[r2SCAN+D3(BJ)] TiPt2SSe5 [P3m1], +3% biaxial strain in the (0001) plane: unit-cell edge length a = 3.748 Å, unit cell dimension c = 15.91 Å, mass per unit volume = 7.423 g cm⁻³, average nearest-neighbor distance = 2.526 Å, shortest center-to-vertex distance in the Pt coordination polyhedron = 2.451 Å, first-shell Pt bond distance (max.) = 2.520 Å
[r²SCAN] CdScPdNi [F-43m, no. 216]: unit-cell edge length a = 6.381 Å, mass per unit volume = 8.246 g cm⁻³, average nearest-neighbor distance = 2.763 Å
[GGA-PBEsol] TaCo4Cu [F-43m, no. 216]: unit-cell edge length a = 6.510 Å, mass per unit volume = 11.56 g cm⁻³, average nearest-neighbor distance = 2.427 Å
[HSE] CuGaSi2O6 [R3], at 10 GPa: unit-cell edge length a = 4.693 Å, unit cell dimension c = 13.39 Å, mass per unit volume = 5.566 g cm⁻³, average nearest-neighbor distance = 1.785 Å, shortest center-to-vertex distance in the Ga coordination polyhedron = 1.915 Å, first-shell Ga bond distance (max.) = 2.087 Å
[r²SCAN] Cu4BeZnGe2Se6Te2 [Pm, no. 6]: unit-cell edge length a = 6.945 Å, unit-cell edge length b = 7.877 Å, unit cell dimension c = 6.964 Å, mass per unit volume = 5.587 g cm⁻³, average nearest-neighbor distance = 2.392 Å, conventional-cell β = 110.2 °
[r²SCAN] Nb3GeO6 [P6_322, no. 182], biaxial ε∥ = -0.8%, (0001) plane: unit-cell edge length a = 5.045 Å, unit cell dimension c = 11.80 Å, mass per unit volume = 5.711 g cm⁻³, average nearest-neighbor distance = 2.114 Å, shortest center-to-vertex distance in the O coordination polyhedron = 2.085 Å, first-shell O bond distance (max.) = 2.512 Å
[GGA-PBEsol] Co2Pd2Cu [I4mm, no. 107]: unit-cell edge length a = 2.640 Å, unit cell dimension c = 17.71 Å, mass per unit volume = 10.60 g cm⁻³, average nearest-neighbor distance = 2.497 Å
[r²SCAN] Hf2TiVO8 [Pmm2, no. 25], P = 3 GPa: unit-cell edge length a = 3.823 Å, unit-cell edge length b = 3.889 Å, unit cell dimension c = 9.922 Å, mass per unit volume = 6.572 g cm⁻³, average nearest-neighbor distance = 1.957 Å, shortest center-to-vertex distance in the Hf coordination polyhedron = 1.987 Å
[GGA-PBEsol] K3Nb2S11 [C2/c, no. 15]: unit-cell edge length a = 35.28 Å, unit-cell edge length b = 7.863 Å, unit cell dimension c = 12.10 Å, mass per unit volume = 2.636 g cm⁻³, average nearest-neighbor distance = 2.333 Å, conventional-cell β = 100.2 ° [experiment: a = 35.634, b = 7.845, c = 12.15 Å (single crystal, 200 K, single-crystal X-ray diffraction, on the paper's own axes)]
[GGA-PBEsol] SrCa2In2As4 [P-1], C2/m order: unit-cell edge length a = 4.254 Å, unit-cell edge length b = 7.422 Å, unit cell dimension c = 8.692 Å, mass per unit volume = 4.541 g cm⁻³, average nearest-neighbor distance = 2.732 Å
[GGA-PBEsol] CrTe2F [R-3m, no. 166]: unit-cell edge length a = 3.989 Å, unit cell dimension c = 21.50 Å, mass per unit volume = 5.486 g cm⁻³, average nearest-neighbor distance = 2.362 Å
[HSE06+D3] C5N4 [R3c, no. 161], P = 1 GPa: unit-cell edge length a = 8.681 Å, unit cell dimension c = 11.32 Å, mass per unit volume = 1.566 g cm⁻³, average nearest-neighbor distance = 1.184 Å, shortest center-to-vertex distance in the N coordination polyhedron = 1.146 Å, first-shell N bond distance (max.) = 1.147 Å [experiment: C5N4 (R3c) at ambient pressure: a = 9.062, c = 11.625 Å]